{"compound": "ZnCN2", "space_group": "R-3m", "measured": "ZnCN2 (I-42d): band gap = 4.32 eV (indirect gap)", "method": "HSE06", "computed E_g [eV]": 3.41}
{"compound": "ordered Hf0.5Zr1.5Pd", "space_group": "P4mm", "system": "external pressure of 2 GPa", "method": "PBEsol", "computed E_g [eV]": 0.00}
{"compound": "HfMgN2", "space_group": "I41/amd", "method": "HSE06", "computed E_g [eV]": 1.80}
{"compound": "SnNbTi2", "space_group": "Ama2", "method": "HSE06", "computed E_g [eV]": 0.00}
{"compound": "Al3InP2As2", "space_group": "R3m", "method": "PBEsol", "computed E_g [eV]": 1.21}
{"compound": "SnCoMnTi", "space_group": "F-43m", "system": "-1.5% (001) biaxial strain", "method": "HISS", "computed E_g [eV]": 1.19}
{"compound": "VInO4-V", "system": "-1.5% (001) biaxial strain", "method": "DD-RSH-CAM", "computed E_g [eV]": 3.94}
{"compound": "wurtzite CdS", "space_group": "P63mc", "system": "external pressure of 6 GPa", "measured": "CdS (P63mc) at ambient pressure: band gap = 2.42 eV (bulk)", "method": "HSE06", "computed E_g [eV]": 2.19}